DFT results

compound, symmetry, system, method, remark, result, experiment
monoclinic Ba6STeSe4, "C2/m, monoclinic", -, HSE06, -, computed smallest direct gap 2.942 eV, -
La2ScSn2, Immm, -, LDA, -, formation energy -0.72 eV/atom, -
cubic Pd2AgAs, "Fm-3m, cubic", -, HSE06, -, formation energy -0.27 eV/atom, -
hexagonal NbRuGe, "P-6m2, hexagonal", -, PBEsol+DMFT, -, largest lasting moment of a d shell in the paramagnet 0.049 μB; largest instantaneous moment of a d shell 1.732 μB; mass enhancement of the quasiparticles 1.121, -
tetragonal VPt, "P4/mmm, tetragonal", ε_biax = +3% in the (100) plane, LDA, without LO-TO splitting, highest zone-center phonon frequency 192 cm-1, -
rhombohedral Cd3HgS2Te2, "R3m, rhombohedral", -, PBEsol, without LO-TO splitting, highest zone-center phonon frequency 272 cm-1, -
rhombohedral NaScBi2O6, "R3, rhombohedral", ε_biax = +3% in the (0001) plane, r2SCAN+D3(BJ), -, "energy relative to the unstrained cell 17.03 meV/atom; mean in-plane stress, positive in tension 6.520 GPa", -
hexagonal Sc2GeTe, "P63/mmc, hexagonal", -, MACE-MPA-0 (machine-learned potential), -, lowest optical phonon at the zone centre (negative if imaginary) 74.95 cm⁻¹, -
tetragonal Cr8Al3B, "P422, tetragonal", cell parameters taken from W8Al3B, r2SCAN, without LO-TO splitting, highest zone-center phonon frequency 557 cm-1, -
GaAlNSb, P3m1, -, r2SCAN+rVV10, -, density of states within about 0.2 eV of the Fermi level 0.257 states/eV per atom, -
cubic HfRuFe4, "F-43m, cubic", -, r2SCAN, -, density 10.23 g/cm³; mean distance to the nearest neighbour 2.572 Å; lattice constant a 6.886 Å; mean distance from the Hf site to its 16 nearest neighbours 2.887 Å, -
KScGeBr3Cl3, P1, -, PET-MAD-S 1.6 (machine-learned potential), without LO-TO splitting, highest zone-center phonon frequency 296 cm-1, -
CdSe, P42/mnm, -, r2SCAN+D4, -, computed band gap 1.24 eV, "CdSe (phase not stated): band gap 1.83 eV (single crystal, 80 K, direct)"
tetragonal HfTi4VN6, "P4/mmm, tetragonal", -, PBEsol, -, density of states within about 0.4 eV of the Fermi level 0.499 states/eV per atom; shear modulus (Hill average) 190.0 GPa; Young's modulus (Hill average) 468.9 GPa; elastic constant C11 546.4 GPa; elastic constant C12 227.8 GPa; elastic constant C13 115.0 GPa, -
WMoIrCo, Pmmm, -, r2SCAN+SOC, -, computed band gap 0.00 eV, -
tetragonal La2RhCuC, "P4/mmm, tetragonal", -, PBEsol, -, computed band gap 0.00 eV, -
tetragonal MgMn4Se2Te3, "I-4m2, tetragonal", -, r2SCAN, -, density 4.388 g/cm³; mean distance to the nearest neighbour 2.665 Å; lattice constant a 4.394 Å; lattice constant c 30.76 Å; mean distance from the Mn site to its 4 nearest neighbours 2.706 Å, -
monoclinic ScIn2S4Br, "C2/m, monoclinic", -, r2SCAN, -, hole mass (harmonic mean over directions) 0.611 m_e, -
perovskite KMgF3, -, sheared by +1.12% between the [001] and [110] axes, LDA, -, energy relative to the unstrained cell 0.278 meV/atom; shear stress 0.549 GPa, -
monoclinic Zn2GeSiN4, "Pm, monoclinic", -, optB88-vdW, -, mean electron effective mass 0.22 m_e, -
rhombohedral In3Al5P6Bi2, "R3m, rhombohedral", -, PBEsol, -, volume 24.7 Å³/atom, -
rhombohedral Ba2BiI, "R-3m, rhombohedral", -, PBEsol, -, hole mass (harmonic mean over directions) 0.449 m_e; shear modulus (Hill average) 12.10 GPa; Young's modulus (Hill average) 30.56 GPa; elastic constant C11 41.34 GPa; elastic constant C12 13.51 GPa, -
orthorhombic LaGaO3, "Pnma, orthorhombic", ε_biax = -0.75% in the (001) plane, PBEsol, -, lowest optical phonon at the zone centre (negative if imaginary) 67.77 cm⁻¹; mean electronic relative permittivity 5.079; long-wavelength refractive index (mean over directions) 2.254, -
Nb2CSb MAX phase, -, -, r2SCAN, -, density 8.309 g/cm³; mean distance to the nearest neighbour 2.400 Å; lattice constant a 3.385 Å; lattice constant c 12.87 Å; mean distance from the Nb site to its 3 nearest neighbours 2.236 Å, "a = 3.329, c = 13.21 Å (powder, X-ray diffraction)"